First-principles data

At the mBEEF level, MgMnCr₄Se₈ (space group F4̄3m, cubic) shows a largest local magnetic moment (spin contribution) of 4.386 μ_B.
When RbVCl3 (P63/mmc) is measured, the ordered moment is 2.31 μB (for V, neutron diffraction). At the HSE06 level, RbVCl3 (space group P63/mmc) (remark: not the ground state) shows a largest local magnetic moment (spin contribution) of 2.638 μ_B.
At the HSE06 level, FeZn3Te4 (space group P-42m) shows a largest local magnetic moment (spin contribution) of 3.631 μ_B.
According to LDA, KGdTe₂ (space group R3̄m, rhombohedral) has a largest local magnetic moment (spin contribution) of 6.902 μ_B.
At the HSE06 level, potassium hexafluoroiridate(V) (KIrF₆) (space group R3̄m, rhombohedral) shows a largest local magnetic moment (spin contribution) of 1.124 μ_B.
According to PBEsol+U, manganese tantalate (MnTa₂O₆) (space group C2/m, monoclinic) (using the MnV₂O₆ cell parameters) has a largest local magnetic moment (spin contribution) of 4.559 μ_B.
At the r2SCAN level, tetragonal copper nitroprusside (FeCuC₅N₆O) (+1.2% (001) biaxial strain) shows a largest local magnetic moment (spin contribution) of 0.740 μ_B, a strain energy Es of 2.957 meV/atom and an average in-plane normal stress (+ tensile, − compressive) of 1.954 GPa.
At the LC-ωPBE level, iron tetrafluoride (FeF₄) (space group Cmmm, orthorhombic) (uniaxial [100] strain of +1.5%) (remark: not the ground state) shows a largest local magnetic moment (spin contribution) of 3.246 μ_B.
According to r2SCAN, Tl₂MnSnS₄ (space group I4̄2m, tetragonal) (remark: doubtful: the result may have an error that comes from the set-up or the analysis) has a largest local magnetic moment (spin contribution) of 4.392 μ_B.
Experimentally, Ba2LaRuO6 (P-1) has an ordered moment of 1.96 μB (powder, for Ru, neutron diffraction). At the PBEsol level, Ba₂LaRuO₆ (space group P1̄, triclinic) (remark: not the ground state) shows a largest local magnetic moment (spin contribution) of 1.666 μ_B.
At the LDA level, Cu₂MnSiSe₄ (space group I4̄2m, tetragonal) (+0.8% (001) biaxial strain) shows a largest local magnetic moment (spin contribution) of 4.088 μ_B.
When unstrained Ba2MnTeO6 (Fm-3m) is measured, the ordered moment is 4.34 μB (for Mn, 2.1 K, neutron powder diffraction). According to r2SCAN, Ba₂MnTeO₆ (space group Fm3̄m, cubic) (+0.75% (001) biaxial strain) (remark: not the ground state) has a largest local magnetic moment (spin contribution) of 4.339 μ_B, a strain energy Es of 0.926 meV/atom and an average in-plane normal stress (+ tensile, − compressive) of 1.439 GPa.
According to PBEsol+SOC, HfVSi₂O₇ (space group C2, monoclinic) (under 3 GPa) has a largest local magnetic moment (spin contribution) of 2.574 μ_B and a maximum absolute site-resolved orbital moment m_orb of 0.048 μ_B.
At the r²SCAN+rVV10 level, SrCu₂F₆ (space group P3̄1m, trigonal) (using the SrNi₂F₆ cell parameters) shows a largest local magnetic moment (spin contribution) of 0.785 μ_B.
According to SCAN+rVV10, CoGe₂I₆ (space group C2/m, monoclinic) (remark: doubtful: the run may have ended in a false, metastable or unconverged electronic or spin state) has a largest local magnetic moment (spin contribution) of 2.375 μ_B.
At the HSE06 level, InGa₃VSb₅ (space group R3m, rhombohedral) shows a largest local magnetic moment (spin contribution) of 2.260 μ_B.
According to HSE03, Mg₄CoNiO₆ (space group C2/m, monoclinic) has a largest local magnetic moment (spin contribution) of 2.687 μ_B.
At the HSE06 level, Pt₇Ni (space group Fm3̄m, cubic) shows a largest local magnetic moment (spin contribution) of 1.294 μ_B, a νH of 0.364, a longitudinal acoustic velocity (polycrystalline average) of 4.415 km s⁻¹, a shear sound speed (polycrystalline) of 2.040 km s⁻¹ and a Debye temperature derived from elastic moduli of 278.7 K.
According to LDA+U, Mg₃Mn₂HgS₆ (space group P3m1, trigonal) (remark: not the ground state) has a largest local magnetic moment (spin contribution) of 4.547 μ_B.
According to PBEsol+SOC, NaNdSe₂ (space group R3̄m, rhombohedral) has a largest local magnetic moment (spin contribution) of 2.902 μ_B and a maximum absolute site-resolved orbital moment m_orb of 1.969 μ_B.
According to AM05, VGaF₃ (space group Pm3̄m, cubic) has a largest local magnetic moment (spin contribution) of 2.087 μ_B.
According to PBEsol, EuMnSbF (space group Pmmn, orthorhombic) (under 3 GPa) has a largest local magnetic moment (spin contribution) of 6.635 μ_B.
According to r2SCAN, MgNiO₂ (space group P4/mmm, tetragonal) has a largest local magnetic moment (spin contribution) of 1.701 μ_B.
At the HSE06+D3(BJ) level, Cu2MoBr6 (space group R-3) (-1.2% biaxial strain in the (0001) plane) shows a largest local magnetic moment (spin contribution) of 1.667 μ_B, a strain energy Es of 1.788 meV/atom and an average in-plane normal stress (+ tensile, − compressive) of -1.007 GPa.